First-principles data

Ta4FeP (space group P4/mcc), neutral Fe-on-Ta antisite, 24-atom cell; vdW-DF2; electronic density of states near the Fermi level (within about 0.4 eV): 0.849 states/eV per atom; spin polarisation near the Fermi level: -2.61 %; total magnetization of the cell: 0.973 Bohr magnetons; maximum site-projected spin moment: 1.468 Bohr magnetons
VW2TaS8 (space group P3m1), neutral V interstitial, 36-atom cell; DFT-LDA; electronic density of states near the Fermi level (within about 0.4 eV): 0.514 states/eV per atom; spin polarisation near the Fermi level: 10.83 %; total magnetization of the cell: 4.501 Bohr magnetons; maximum site-projected spin moment: 2.417 Bohr magnetons
InGaAl2N4 (space group I-42m), neutral In vacancy, 40-atom cell, from the pure elements; SCAN (remark: doubtful: it includes the strain energy of another functional's geometry); energy of formation: 5.60 eV
HfZrTi2Si8 (space group Pmm2, No. 25), neutral Zr_{Hf}, 48-atom simulation cell; r2SCAN-L; electronic density of states near the Fermi level (within about 0.4 eV): 0.279 states/eV per atom
TiNb2N3 (space group P-6m2), (11-20) surface, 7.3 Å film; HSE06 hybrid DFT; work function Φ: 4.03 eV
Ta2Mo (space group P4/nmm, No. 129), W_{Mo}, on 1 of 8 sublattice sites; DFT (PBEsol); electronic density of states near the Fermi level (within about 0.4 eV): 0.912 states/eV per atom
Fr2Pd3Te4 (space group Fmmm), (110) surface, 11.9 Å film; HSE06 hybrid DFT; ionization potential (IP): 3.47 eV
PtCuAl6 (space group P4/mmm), neutral Cu vacancy, 32-atom cell; r2SCAN meta-GGA; electronic density of states near the Fermi level (within about 0.4 eV): 0.349 states/eV per atom
Zr5TaC2N4 (space group P-6m2, No. 187), neutral V_{C}, 48-atom simulation cell; r2SCAN+D3(BJ); electronic density of states near the Fermi level (within about 0.4 eV): 0.256 states/eV per atom
Mn5Fe2Ni3 (space group Cmmm, No. 65); HSE06 hybrid DFT; electronic density of states near the Fermi level (within about 0.2 eV): 0.135 states/eV per atom; spin polarisation near the Fermi level: 96.99 %; maximum site-projected spin moment: 3.886 Bohr magnetons
Ti3NbGe5Si3 (space group P2); DFT (PBEsol); electronic density of states near the Fermi level (within about 0.4 eV): 0.309 states/eV per atom
(100) CuInTe2 surface (space group Pmn2_1, No. 31), film 4.4 angstroms in thickness; HSE06 hybrid DFT; theoretical VBM–CBM gap: 1.48 eV [lab value: bulk CuInTe2 (I-42d): band gap = 0.96 eV]